tetragonal CuGe$_{2}$Zn$_{3}$O$_{6}$ (P4mm) / rev-vdW-DF2 / calculated band gap: 0.00 eV
trigonal SnO$_{2}$ (tin dioxide) (P3$_{2}$21) / HSE06 / calculated band gap: 3.13 eV; vs experiment: SnO2 (rutile, P42/mnm): band gap 3.7 eV (0 K)
alpha-LiGaO2 (R-3m) / GW (G0W0 from PBE) / calculated band gap: 6.13 eV; vs experiment: LiGaO2 (Pna21): band gap 5.2 eV
rhombohedral Pb$_{2}$SSe (R$\bar{3}$m) / PBE / calculated band gap: 0.46 eV; vs experiment: PbS0.5Se0.5 (alloy, Fm-3m): band gap 0.33 eV (300 K)
trigonal La$_{3}$YO$_{6}$ (P3m1), +1% biaxial strain in the (0001) plane / PBEsol / calculated band gap: 3.77 eV
trigonal Al$_{5}$GaP$_{6}$ (P31m), +1.6% biaxial strain in the (0001) plane / HSE06 / calculated band gap: 2.46 eV
wurtzite silicon carbide, started as wurtzite / rSCAN / calculated band gap: 2.68 eV; vs experiment: band gap 3.2 eV (2H)
InScN2 (P-4m2), +0.5% biaxial strain in the (001) plane / PBE0 / calculated band gap: 3.07 eV
monoclinic ZrSiO$_{4}$ (zirconium silicate) (P2) / HSE06@PBE / calculated band gap: 6.61 eV; vs experiment: ZrSiO4 (I41/amd): band gap 7.1 eV (estimate from synchrotron-excited luminescence spectra)
tetragonal Ba$_{2}$TiSnO$_{6}$ (P4/mmm), on the lattice of Sr2TiSnO6 / HSEsol / calculated band gap: 3.45 eV
orthorhombic Pd$_{2}$GeIn (C222) / PBEsol+SOC / calculated band gap: 0.00 eV
4H-germanium / r²SCAN / calculated band gap: 0.25 eV
BaSrFeBiSe6 (F-43m), at 0.5 GPa / PBE / calculated band gap: 0.00 eV
trigonal InAlPSb (P3m1), on the lattice of InGaPSb / LAK / calculated band gap: 0.00 eV
monoclinic Si$_{5}$GeP$_{8}$ (Pm), +1.5% biaxial strain in the (010) plane / r²SCAN / calculated band gap: 0.00 eV
rhombohedral Al$_{2}$PSb (R3m), -1.6% biaxial strain in the (11-20) plane / PBEsol / calculated band gap: 0.18 eV